Benchmark for NaHoNiWO6 (P21)

Volume. Experiment gives 11.34 Å³/atom (300 K, diffraction). Calculations give 11.25 Å³/atom with r²SCAN+U.